DFT results

ZrMoCr (Imma) was studied in DFT-r2SCAN, where its volume equals 17 Å³ per atom.

Within DFT-PBEsol, BaZnBi2 (I4/mmm) is found to have a volume of 31 Å³ per atom.

Within DFT-r2SCAN, Sr2CaP2 (Cmc21) is found to have a volume of 30 Å³ per atom.

Within DFT-r2SCAN, HfTi2Sn (Cmcm, orthorhombic) is found to have a volume of 19 Å³ per atom.

Within DFT-r2SCAN, SrIr2Ga3 (P6/mmm, hexagonal) is found to have a volume of 18 Å³ per atom.

Li4CaMg8 (I4/mmm, tetragonal) was studied in r²SCAN+rVV10, where its volume equals 23 Å³ per atom.

Zr3Te2S4 (P3m1, trigonal) was studied in HSE06+D3, where its volume equals 24 Å³ per atom.

La7Pd3 (P63mc) was studied in DFT-r2SCAN, where its volume equals 31 Å³ per atom.

Within DFT-r2SCAN, Mg8IrPd40Sb7 (I4/mmm, tetragonal) is found to have a volume of 17 Å³ per atom.

BiTeCl (P63mc, hexagonal) was studied in HSE06+D3, where its volume equals 31 Å³ per atom.

Within DFT-PBEsol, Ti2GaO (P63/mmc, hexagonal) is found to have a volume of 13 Å³ per atom.

NiSnCl6 (P-31c, trigonal) was studied in r²SCAN+rVV10, where its volume equals 24 Å³ per atom.

Er2FeSi2 (C2/m, monoclinic) was studied in DFT-r2SCAN, where its volume equals 19 Å³ per atom. In the lab, Er2FeSi2 (C2/m) shows a volume of 18.53 Å³/atom (diffraction).

MoSb2Se (P21/c, monoclinic) was studied in r²SCAN+rVV10, where its volume equals 25 Å³ per atom.

Within DFT-r2SCAN, SmPd2Si (Pnma, orthorhombic) is found to have a volume of 18 Å³ per atom.

Within r²SCAN+rVV10, RhAsTe (P213) is found to have a volume of 20 Å³ per atom.

Li2ZnSnS4 (Pmn21) was studied in r²SCAN+rVV10, where its volume equals 21 Å³ per atom.

Sc2Ti2O7 (Fd-3m, cubic) was studied in HSEsol, where its volume equals 10 Å³ per atom.

ilmenite FeTiO3 was studied in DFT-HSE06, where its volume equals 10 Å³ per atom. In experiments on it, the volume is 10.53 Å³/atom (diffraction).

MgCd4O5 (P3m1, trigonal) was studied in DFT-r2SCAN, where its volume equals 15 Å³ per atom.

Fe13Si3 (Pm-3m, cubic) was studied in DFT-r2SCAN, where its volume equals 11 Å³ per atom.

MgZn2(AsO4)2 (P21/c) was studied in DFT-HSE06, where its volume equals 13 Å³ per atom.

Within DFT-r2SCAN, ZnGa2S4 (P-42m) is found to have a volume of 21 Å³ per atom.

Within DFT-r2SCAN, La2AlRuO6 (R-3, rhombohedral) is found to have a volume of 12 Å³ per atom.